Simulation summary

GaBP2 (P-4m2), -0.8% uniaxial strain along [100] by evGW@r²SCAN -> computed band gap 1.40 eV
Al2CaC2 (No. 164), under 8 GPa pressure by HSE06 -> computed band gap 1.63 eV
α-stannous sulfide by v2-sregTM (remark: doubtful: the result may owe much to the strain of another method's geometry) -> computed band gap 1.01 eV; vs experiment: band gap 1.08 eV (orthorhombic, single crystal, 300 K, indirect, optical absorption)
BSe (R-3m), +2% biaxial strain in the (0001) plane, other dimensions held by HSE06+D3(BJ) -> computed band gap 2.53 eV
ScIn3 (I4/mmm), on the lattice of YIn3 by r²SCAN+SOC -> computed band gap 0.00 eV
BaPt2Cu2 (I4/mmm) by HSE12 -> computed band gap 0.00 eV
Pt3S2Se4 (No. 156), using the Sn3S2Se4 cell parameters by HSEsol+SOC -> computed band gap 0.88 eV
CaAg3Si2 (Cmmm), on the lattice of CaAg3Ga2 by optB88-vdW -> computed band gap 0.00 eV
BaAl2O4 (P6322), +0.75% uniaxial strain along [1-100] by LDA -> computed band gap 3.83 eV; vs experiment: BaAl2O4 (P63): optical gap 6.5 eV (roughly, at 10 K, by ultraviolet excitation spectroscopy, on a powder)
trilithium arsenide (No. 223) by sX-LDA -> computed band gap 1.18 eV
Cs6B2SO5 (No. 6) by HSE06 -> computed band gap 2.14 eV
PdSi2 (Fm-3m), on the lattice of NiSi2 by r2SCAN -> computed band gap 0.00 eV